DFT results

formula, space group, method, volume per atom [Å³ per atom], lab value
lanthanum trifluoride, P63/mmc, HSE, 13.8, volume = 13.70 Å³/atom (diffraction)
ThNa2F6, P-31m, HSE, 15.9, -
ScTiSnN, P63mc, GGA-PBEsol, 15.2, -
ZnMgTe2, Pmn21, r²SCAN, 31.0, -
GaPdMg3, Pmmn, r²SCAN, 18.8, -
Au2AsPO8, C2, GGA-PBEsol, 15.0, -
Mg2CaS3, Immm, PET-OMat-S (machine-learned potential), 19.7, -
Sn2RhZnSr, P4/nmm, r²SCAN, 23.3, -
Al3Cu6EuBa2, C2/m, HISS, 22.7, -
Au2HoSi2, I4/mmm, MACE-MPA-0 (machine-learned potential), 18.6, -
LuScTa2O8, C2, GGA-PBEsol, 11.3, -
NbTiC, R3m, r²SCAN, 13.7, -